crystal	space group	case	theory	result	experimental value
Cu<sub>2</sub>SiSe<sub>3</sub>	Cc, No. 9	-	HSE06	calculated minimum direct band gap 1.433 eV; median energy of optical transitions 4.899 eV	-
LiAs<sub>3</sub>O<sub>8</sub>	C2/m, No. 12	+1.5% biaxial strain in the (001) plane	evGW@r2SCAN	calculated minimum direct band gap 4.669 eV	-
eitelite Na<sub>2</sub>MgC<sub>2</sub>O<sub>6</sub>	-	-	r²SCAN	calculated minimum direct band gap 5.323 eV	-
LuOI (lutetium oxyiodide)	P4/nmm, No. 129	-	LDA+U	calculated minimum direct band gap 3.288 eV	-
C<sub>2</sub>H<sub>3</sub>P	Cmc2<sub>1</sub>, No. 36	at 4.5 GPa	DD-r2SCANH	calculated minimum direct band gap 4.554 eV	-
Sn<sub>2</sub>SSe<sub>3</sub>	Cm, No. 8	-	r2SCAN0	calculated minimum direct band gap 3.492 eV	-
InGa<sub>2</sub>TeSe<sub>2</sub>	-	two-dimensional (2D) nanosheet, +3% uniaxial strain in its plane, at right angles to a shortest lattice vector, other dimensions held	LDA	calculated minimum direct band gap 1.019 eV	-
C<sub>5</sub>H<sub>8</sub>F<sub>4</sub>N<sub>2</sub>O	C2/c, No. 15	at 1 GPa	DD-RSH-CAM	calculated minimum direct band gap 9.908 eV	-
Ag3P	Pm-3m	-	HSE06	calculated minimum direct band gap 1.982 eV; m<sub>h</sub>* (harmonic average over directions) 0.652 m₀; Voigt–Reuss–Hill shear modulus 11.82 GPa; Hill Young's modulus E<sub>H</sub> 32.63 GPa; C<sub>11</sub> 117.0 GPa; C<sub>12</sub> 9.75 GPa	-
gamma-glycine (C<sub>2</sub>H<sub>5</sub>NO<sub>2</sub>)	-	at 1 GPa	DD-r2SCANH	calculated minimum direct band gap 9.483 eV	C2H5NO2 (P31) at ambient pressure: optical gap = 4.86 eV (UV-vis transmission)
Al<sub>4</sub>SeS<sub>3</sub>	Cm, No. 8	-	HSE06+D3(BJ)	calculated minimum direct band gap 2.026 eV	-
InAl<sub>4</sub>PSb<sub>4</sub>	I-4, No. 82	-	r2SCAN0	calculated minimum direct band gap 2.882 eV	-
LaYO3	Imma	+2% biaxial strain in the (100) plane	DD-r2SCANH	calculated minimum direct band gap 5.769 eV	-
C<sub>4</sub>H<sub>10</sub>O	P1, No. 1	-	LDA	calculated minimum direct band gap 5.772 eV	-
Rb<sub>5</sub>AgO<sub>2</sub>Se	P4/mmm, No. 123	on the lattice of Rb5AgO2Te	evGW@r2SCAN	calculated minimum direct band gap 3.370 eV	-
Zn<sub>2</sub>Bi<sub>2</sub>O<sub>7</sub>	C2/m, No. 12	-	HSE06	calculated minimum direct band gap 1.183 eV	-
beta-indium monoselenide	-	+2% biaxial strain in the (0001) plane	PBEsol0	calculated minimum direct band gap 1.242 eV	unstrained InSe (P63/mmc): band gap = 1.28 eV
Gd2S3-type yttrium oxide	Pnma, No. 62	-	r²SCAN	calculated minimum direct band gap 3.299 eV	Y2O3 (Ia-3): optical gap = 5.61 eV (polycrystal, Tauc analysis of the UV absorption edge)
InAl<sub>4</sub>As<sub>4</sub>Sb	I-4m2, No. 119	at 4 GPa	HSE06	calculated minimum direct band gap 1.704 eV; median energy of optical transitions 4.961 eV	-
Na2BaPb2Te4	C2/m	-	AM05	calculated minimum direct band gap 0.661 eV	-
CuMn<sub>2</sub>InS<sub>4</sub>	I-42m, No. 121	-	r2SCANh	calculated minimum direct band gap 2.240 eV; largest local spin magnetic moment μ<sub>spin</sub> 4.396 Bohr magnetons	-
IF<sub>5</sub> (iodine pentafluoride)	Cmc2<sub>1</sub>, No. 36	+3% biaxial strain in the (001) plane	DD-r2SCANH	calculated minimum direct band gap 9.740 eV	-
C<sub>10</sub>H<sub>10</sub>F<sub>6</sub>IN<sub>2</sub>P	C2/m, No. 12	-1.5% biaxial strain in the (100) plane, other dimensions held	CAM-B3LYP	calculated minimum direct band gap 7.763 eV	-
Sr<sub>2</sub>BiSbO<sub>6</sub>	C2/m, No. 12	-	HSE06@PBE	calculated minimum direct band gap 3.825 eV	-
BiAs<sub>3</sub>Te<sub>6</sub>	P2<sub>1</sub>/m, No. 11	-	HSEsol	calculated minimum direct band gap 0.887 eV	-
K<sub>2</sub>SnF<sub>6</sub> (potassium hexafluorostannate)	Fm-3m, No. 225	on the lattice of Tl2SnF6	HSE06@PBE	calculated minimum direct band gap 7.828 eV	-
Li<sub>2</sub>ZnTi<sub>3</sub>O<sub>8</sub>	P2<sub>1</sub>3, No. 198	-0.8% biaxial strain in the (001) plane	HSE06	calculated minimum direct band gap 4.934 eV	-
LiTaS<sub>3</sub>	R3c, No. 161	-	HSE06	calculated minimum direct band gap 1.727 eV	-
LiScO2	R-3m	-	r2SCAN+D3(BJ)	calculated minimum direct band gap 4.465 eV	-
InBiTa<sub>2</sub>O<sub>8</sub>	I-4, No. 82	-	M06-SX	calculated minimum direct band gap 4.822 eV	-
BaCuPTe<sub>4</sub>	I-4, No. 82	-	HSE06	calculated minimum direct band gap 1.581 eV; m<sub>h</sub>* (harmonic average over directions) 0.391 m₀	-
CsGeBiBr6	P312	-	HISS	calculated minimum direct band gap 3.914 eV; Voigt–Reuss–Hill shear modulus 3.74 GPa; Hill Young's modulus E<sub>H</sub> 10.11 GPa; C<sub>11</sub> 20.33 GPa; C<sub>12</sub> 12.74 GPa; C<sub>13</sub> 8.17 GPa	-